DFT results

When ordered Hg0.25Cd0.75S in P-43m is calculated with HSE06 hybrid DFT, the calculated smallest valence-to-conduction band separation at the same k-point is 1.66 eV and the calculated band gap including spin-orbit coupling is 1.65 eV. We ran r2SCAN meta-GGA on ZrAl2 in I4_1/amd and found that its density is 4.48 g/cm3 and its N(EF) is 0.246 per eV per atom. In the lab, ZrAl2 (C14, MgZn2 type Laves phase, P63/mmc) shows a density of 4.56 g/cm³ (calculated from X-ray cell). We ran r2SCAN meta-GGA on the (021) surface of Pd4Si in Cmmm and found that its workfunction is 4.81 eV. When ScNb3C3 in Pm-3m is calculated with r2SCAN meta-GGA, the calculated E_gap is 0.00 eV. We ran HSE06 hybrid DFT on CaNiAs in I41md and found that its calculated E_gap is 0.00 eV. When Ni4Sn3Sb in Pmm2 is calculated with r2SCAN+rVV10, the net magnetization is 0.00 μ_B/atom. We ran GGA-PBEsol on CsTa5W4Si18N36 in P-6 and found that its density is 5.36 g/cm3, its decomposition energy (negative if stable) is 17 meV/atom and its N(EF) is 0.15 per eV per atom. When Yb2PaN3 in C2/m is calculated with r2SCAN meta-GGA, the E_form is -1.80 eV/atom. When LiV2O4 spinel is calculated with r2SCAN meta-GGA, the E_form is -2.61 eV/atom. We ran the study of adsorption in the RPA (on RPBE's orbitals and structures) on the (001) surface of CaIr2Si2 in I4/mmm (sites: 2) and found that its energy of on-top CO relative to the most favourable alternative site in the random-phase approximation is 0.09 eV. We ran GGA-PBEsol on Ni3AuN in Pm-3m and found that its density is 11.92 g/cm3, its decomposition energy (negative if stable) is -47 meV/atom and its N(EF) is 1.02 per eV per atom. We ran r2SCAN meta-GGA on the SrPd2Sn (0001) surface in P6_3/mmc and found that its workfunction is 1.79 eV. We ran r2SCAN meta-GGA on BeB2O4 in P1 and found that its net magnetization is 0.00 μ_B/atom. We ran r2SCAN+D4 on the ZrSb3 (0 0 1) surface in P2_1/m and found that its surface energy σ is 0.21 J/m2. We ran HSE06 hybrid DFT on Sr16AcBi7Sc7PaO48 in P1 and found that its density is 6.50 g/cm3 and its decomposition energy (negative if stable) is 13 meV/atom. We ran r2SCAN+rVV10 on CsTmZrSe4 in P-1 and found that its G-modulus is 16 GPa and its E-modulus is 41 GPa. We ran r2SCAN+U on Mg3Mn2O6 in C2/m and found that its net magnetization is 0.00 μ_B/atom. When Zn2Mo3O8 in P63mc is calculated with HSE06 hybrid DFT, the calculated smallest valence-to-conduction band separation at the same k-point is 2.99 eV, the calculated band gap including spin-orbit coupling is 2.99 eV and the density is 6.38 g/cm3. Measurements on it find a smallest direct gap of 1.9 eV (single crystal, photoelectrochemical photocurrent spectrum) and a band gap of 1.55 eV (single crystal, photoelectrochemical photocurrent spectrum). When LaGdO3 in Pnma is calculated with r2SCAN meta-GGA, the incompressibility is 138 GPa. When the BaAl2Si4S12 (1 1 0) surface in P4/mcc is calculated with r2SCAN+rVV10, the surface energy σ is 0.26 J/m2. We ran r2SCAN+U on GdZn7Ni11AlO32 in Cm (remark: the magnetic order is undecided) and found that its net magnetization is 0.13 μ_B/atom. We ran r2SCAN meta-GGA on copper dissolved at low concentration in PaB2C in Cmmm and found that its solution energy of Cu is 2.03 eV, its enthalpy of solution of Cu at saturation is 2.03 eV, its misfit volume of Cu is 8.7 Å³ and its enthalpy of solution at saturation relative to that from the pure element is 0.00 eV. We ran r2SCAN meta-GGA on FeRuSi2 in P2_1 and found that its E_form is -0.45 eV/atom. When V2W3Hg in P4/nmm is calculated with r2SCAN meta-GGA, the G-modulus is 66 GPa and the E-modulus is 176 GPa. We ran r2SCAN meta-GGA on the EuAl3 (10-10) surface in P6_3/mmc and found that its workfunction is 3.22 eV. When KLiSr2(O2)F4 in Cmc2_1 is calculated with r2SCAN+rVV10, the E_form is -3.02 eV/atom. We ran r2SCAN meta-GGA on In2CrTe4 in C2 and found that its incompressibility is 27 GPa. When CsZr9Se12 in P-62m is calculated with r2SCAN, for its lowest face, the γs is 0.18 J/m2 and the WF is 1.76 eV. We ran r2SCAN meta-GGA on the Lu16O23 (1 1 3) surface in P1 and found that its surface energy σ is 1.14 J/m2. When ordered InSb0.75As0.25 in P-43m is calculated with r2SCAN+rVV10, the cell volume per atom is 33.0 Å3/atom. When ScZr4Co2Ni3Sn5 in C2 is calculated with r2SCAN meta-GGA, the calculated E_gap is 0.00 eV. We ran r2SCAN+rVV10 on CsSc2Zr4N7 in P-6m2 and found that its net magnetization is 0.00 μ_B/atom.